compound; symmetry; case; theory; remark; top optical phonon [cm-1]; measured
A15 Nb₃Sb; -; -; CHGNet 0.3.0 (machine-learned potential); without LO-TO splitting; 151; highest zone-centre phonon 264.6 cm⁻¹ (single crystal, 33 K, Raman scattering)
InAl₅N₅P; P3m1, No. 156; -; DFT-PBEsol; without LO-TO splitting; 810; -
YPtBi; F-43m; -2% uniaxial strain along [111]; optB88-vdW; without LO-TO splitting; 162; -
ordered InP₀.₅Sb₀.₅; P3m1, No. 156; -; DFT (LDA); without LO-TO splitting; 303; -
ordered GaTe₀.₅Se₀.₅; R3m, No. 160; ε_biax = -1.2% in the (0001) plane; r2SCAN+D3(BJ); without LO-TO splitting; 300; -
Pb₂BiTaO₆; Pmna, No. 53; -; vdW-DF-C09; without LO-TO splitting; 744; -
Zr₃Tl; Pm3̄n, No. 223; -; SevenNet-0 (machine-learned potential); without LO-TO splitting; 172; -
CdAs2O6; P-31m; -; DFT-PBEsol; without LO-TO splitting; 723; -